## Li6MnB4O10 (P-1)
PBE+U results
lattice constant a: 3.342 Å
lattice constant b: 6.731 Å
lattice constant c: 9.406 Å

## trigonal ordered Ga₀.₂₅Al₀.₇₅N (P3m1, #156), -1.5% biaxial strain parallel to (0001)
PBEsol results
lattice constant a: 3.083 Å
lattice constant c: 10.16 Å
density: 4.103 g/cm³
mean distance to the nearest neighbour: 1.887 Å
shortest distance from Al to its first shell of neighbours: 1.880 Å
longest distance from Al to its first shell of neighbours: 1.896 Å

## tetragonal Cu₂InGaSe₄ (I-4, #82), -1.5% biaxial strain parallel to (001)
PBE results
lattice constant a: 5.689 Å
lattice constant c: 11.78 Å
density: 5.469 g/cm³
mean distance to the nearest neighbour: 2.462 Å
shortest distance from Se to its first shell of neighbours: 2.430 Å
longest distance from Se to its first shell of neighbours: 2.634 Å

## In (Im-3m), -1% uniaxial strain along [111]
PBE results
lattice constant a: 3.792 Å
density: 6.997 g/cm³
mean distance to the nearest neighbour: 3.253 Å
shortest distance from In to its first shell of neighbours: 3.253 Å
longest distance from In to its first shell of neighbours: 3.294 Å
mean transverse strain: 0.393 %
measured: unstrained In (distorted ccp, I4/mmm): density = 7.31 g/cm³

## TlInV2O6 (R-3), R-3 order with 100% unlike pairs
PBEsol results
remark: doubtful
lattice constant a: 5.867 Å

## orthorhombic dicobalt carbide (Pnnm, #58)
r²SCAN results
lattice constant a: 4.323 Å
lattice constant b: 4.327 Å
lattice constant c: 2.860 Å
density: 8.064 g/cm³
mean distance to the nearest neighbour: 1.886 Å
shortest distance from C to its first shell of neighbours: 1.886 Å
measured: a = 4.447, b = 4.371, c = 2.897 Å (X-ray powder diffraction, on the paper's own axes), density = 7.651 g/cm³ (X-ray)

## stannic sulfide, nanosheet
PBEsol results
lattice constant a: 3.644 Å
mean distance to the nearest neighbour: 2.569 Å
height between the outermost atoms: 2.950 Å

## orthorhombic HAuO₂ (Pmn2₁, #31), under 10 GPa
r²SCAN results
lattice constant a: 3.547 Å
lattice constant b: 4.171 Å
lattice constant c: 5.080 Å
density: 10.16 g/cm³
mean distance to the nearest neighbour: 1.389 Å
shortest distance from Au to another atom: 2.022 Å

## monoclinic SnGeSb₄Te₈ (Cm, #8), -1.2% biaxial strain parallel to (001)
PBEsol results
lattice constant a: 13.44 Å
lattice constant b: 5.960 Å
lattice constant c: 12.20 Å
density: 6.359 g/cm³
mean distance to the nearest neighbour: 2.876 Å
shortest distance from Sn to its first shell of neighbours: 2.882 Å

## CsCl-type thallium monochloride
PBEsol results
lattice constant a: 3.767 Å
density: 7.449 g/cm³
mean distance to the nearest neighbour: 3.262 Å
shortest distance from Tl to another atom: 3.262 Å
measured: a = 3.83 Å (CsCl type, 298 K), density = 7.018 g/cm³ (298 K)

## Sn2Ge3Te5 (C2/m), +1% biaxial strain in the (001) plane
PBEsol results
lattice constant a: 14.39 Å
lattice constant b: 4.319 Å
lattice constant c: 10.42 Å
density: 6.436 g/cm³
mean distance to the nearest neighbour: 2.987 Å
shortest distance from Ge to its first shell of neighbours: 2.950 Å

## tetragonal TiHfCN (P4/mmm, #123), -1% biaxial strain parallel to (001)
PBEsol results
lattice constant a: 3.076 Å
lattice constant c: 4.472 Å
density: 9.906 g/cm³
mean distance to the nearest neighbour: 2.175 Å
shortest distance from C to its first shell of neighbours: 2.175 Å
longest distance from C to its first shell of neighbours: 2.236 Å

## orthorhombic Mg₃Sb₂As₂P₂ (Cmm2, #35)
r²SCAN results
lattice constant a: 8.706 Å
lattice constant b: 8.860 Å
lattice constant c: 6.234 Å
density: 3.648 g/cm³
mean distance to the nearest neighbour: 2.653 Å
shortest distance from As to its first shell of neighbours: 2.688 Å

## orthorhombic ZrNbTi₂Si₄ (Pmm2, #25), under 2.5 GPa
PBEsol results
lattice constant a: 3.624 Å
lattice constant b: 7.570 Å
lattice constant c: 4.395 Å
density: 5.401 g/cm³
mean distance to the nearest neighbour: 2.604 Å
shortest distance from Nb to its first shell of neighbours: 2.587 Å

## hexagonal AlB₃N₄ (P-6m2, #187), under 6 GPa
r2SCAN+D3(BJ) results
lattice constant a: 2.679 Å
lattice constant c: 12.16 Å
density: 2.536 g/cm³
mean distance to the nearest neighbour: 1.547 Å
shortest distance from B to its first shell of neighbours: 1.547 Å
longest distance from B to its first shell of neighbours: 1.547 Å

## tetragonal RbCuTiN₂ (P-4m2, #115), -0.8% biaxial strain parallel to (110)
PBEsol results
lattice constant a: 3.558 Å
lattice constant c: 6.380 Å
density: 4.625 g/cm³
mean distance to the nearest neighbour: 2.181 Å
shortest distance from Ti to its first shell of neighbours: 2.007 Å
longest distance from Ti to its first shell of neighbours: 2.007 Å

## orthorhombic HfZrTi₂O₈ (C222, #21)
PBEsol results
lattice constant a: 5.490 Å
lattice constant b: 10.10 Å
lattice constant c: 5.490 Å
density: 5.385 g/cm³
mean distance to the nearest neighbour: 1.977 Å

## FeCu3Al2 (Pnma)
PBE results
lattice constant a: 7.048 Å
lattice constant b: 2.661 Å
lattice constant c: 16.34 Å

## GdLa3AsP7 (Cc)
PBE+U results
lattice constant a: 12.50 Å
lattice constant b: 13.95 Å
lattice constant c: 8.836 Å
β of the conventional cell: 134.8 °

## monoclinic Pt₃NiGe₂Si₂ (Pm, #6), +1% biaxial strain parallel to (100)
PBEsol results
lattice constant a: 5.422 Å
lattice constant b: 3.631 Å
lattice constant c: 6.097 Å
density: 11.70 g/cm³
mean distance to the nearest neighbour: 2.407 Å
shortest distance from Si to its first shell of neighbours: 2.353 Å

## Fe5Co3 (Cmmm), -0.75% biaxial strain in the (001) plane
PBE results
lattice constant a: 2.809 Å
lattice constant b: 4.006 Å
lattice constant c: 16.14 Å
density: 8.341 g/cm³
mean distance to the nearest neighbour: 2.446 Å
shortest distance from Fe to its first shell of neighbours: 2.446 Å

## SiO2 (P6222), at 6 GPa
PBE results
lattice constant a: 5.041 Å
lattice constant c: 5.566 Å
density: 2.443 g/cm³
mean distance to the nearest neighbour: 1.617 Å
shortest distance from Si to its first shell of neighbours: 1.617 Å
longest distance from Si to its first shell of neighbours: 1.617 Å
measured: SiO2 (β-quartz, P6222) at ambient pressure: density = 2.533 g/cm³; SiO2 (β-quartz, P6422) at ambient pressure: a = 5, c = 5.46 Å

## TaPtSe4 (C2/m), at 1 GPa
PBE+D3(BJ) results
lattice constant a: 12.92 Å
lattice constant b: 3.602 Å
lattice constant c: 6.218 Å
density: 9.046 g/cm³
mean distance to the nearest neighbour: 2.553 Å
shortest distance from Ta to its first shell of neighbours: 2.570 Å

## monoclinic GdGa₃O₆ (Cm, #8), +3.6% biaxial strain parallel to (001)
PBE results
lattice constant a: 13.37 Å
lattice constant b: 3.385 Å
lattice constant c: 6.021 Å
density: 5.780 g/cm³
mean distance to the nearest neighbour: 1.937 Å
shortest distance from O to its first shell of neighbours: 1.829 Å